DFT results

tetragonal InAl3Mn4 (No. 139) / GGA-PBEsol / calculated Eg 0.00 eV
ilmenite-type MgGeO3 (No. 148) / r²SCAN / calculated Eg 4.86 eV [observed: MgGeO3 (Pbca): optical gap = 5.68 eV (polycrystal, 295 K, diffuse reflectance)]
orthorhombic CaO (No. 63) / HSE06 / calculated Eg 4.91 eV [observed: CaO (Fm-3m): band gap = 7.0 eV]
orthorhombic Ta2Ba2O7 (No. 63), at 20 GPa / HISS+SOC / calculated Eg 3.98 eV
monoclinic Pb2CuAs3 (No. 9), +1.5% (010) biaxial strain / HSE06 / calculated Eg 0.00 eV
tetragonal CuCoY2C (No. 123), constrained to the Y2CoPdC lattice / optB88-vdW / calculated Eg 0.00 eV
tetragonal GaPd2AlSr (No. 119) / HSE06 / calculated Eg 0.00 eV
hexagonal NbTaC2 (No. 187) / HISS / calculated Eg 0.00 eV
rock-salt SnTe, -2.25% axial strain in the [001] direction / r²SCAN / calculated Eg 0.00 eV [observed: unstrained SnTe (Fm-3m): band gap = 0.18 eV]
YSc6InN8 (Cmmm) / evGW0@r2SCAN / calculated Eg 1.48 eV
trigonal SnInO3 (No. 162) / HISS / calculated Eg 3.03 eV
Pb2SeTe (Pmm2) / r²SCAN / calculated Eg 0.75 eV [observed: PbSe0.5Te0.5 (alloy, Fm-3m): band gap = 0.3 eV (300 K, optical gap)]
tetragonal AlAg8 (No. 139), +3% (110) biaxial strain / HISS / calculated Eg 0.00 eV
cubic AlCuY2 (No. 225) / HISS / calculated Eg 0.00 eV
FrKI2 (R-3m), +1.5% biaxial strain in the (0001) plane / vdW-DF-cx / calculated Eg 3.69 eV
orthorhombic SnZnPAs (No. 24) / HSE12 / calculated Eg 1.43 eV
rhombohedral In2CdSiO6 (No. 148) / LDA / calculated Eg 1.38 eV
tetragonal ZnAg2SiS4 (No. 82), constrained to the Ag2ZnGeS4 lattice / HSE06 / calculated Eg 2.67 eV [observed: unstrained ZnAg2SiS4 (Pc): optical gap = 3.28 eV]
trigonal RuHfI6 (No. 162), -0.75% (0001) biaxial strain / r2SCAN+D3(BJ) / calculated Eg 1.44 eV
trigonal TiHfS4 (No. 164) / r2SCAN+D3(BJ) / calculated Eg 0.56 eV
alpha-cristobalite SiO2 / HSEsol / calculated Eg 7.38 eV [observed: SiO2 (phase not stated): band gap = 9.0 eV (indirect)]
zinc-blende InP (F-43m) / HSE06 / calculated Eg 1.39 eV [observed: band gap = 1.34 eV (zincblende, 300 K, direct)]
In2Te5 (I4/m) / HSE06 / calculated Eg 1.68 eV
trigonal ZnCaLiF6 (No. 149) / r²SCAN (remark: doubtful: a missing or small moment may come from starting with too little spin, or none) / calculated Eg 0.00 eV
monoclinic AlIn2P2As (No. 8) / sX-LDA / calculated Eg 1.15 eV
NiTi (P21/m), +2% uniaxial strain along [100] / HISS / calculated Eg 0.00 eV [observed: unstrained NiTi (martensite, P21/m): band gap = 0 eV (metallic, no gap)]
CuAg3In (Cm) / GGA-PBEsol / calculated Eg 0.00 eV
rhombohedral AuRb3C4N4 (No. 161) / HSE06 / calculated Eg 5.69 eV
tetragonal Ag2Zn2Ca (No. 139) / HSE06 / calculated Eg 0.00 eV
trigonal Al8LaMg3 (No. 156) / r2SCAN+SOC / calculated Eg 0.00 eV
ZnGa2SiAs4 (I-42m), +1% biaxial strain in the (100) plane / GGA-PBEsol / calculated Eg 0.67 eV
tetragonal Hg4MgSe5 (No. 119), constrained to the MgHg4S5 lattice / HISS / calculated Eg 1.00 eV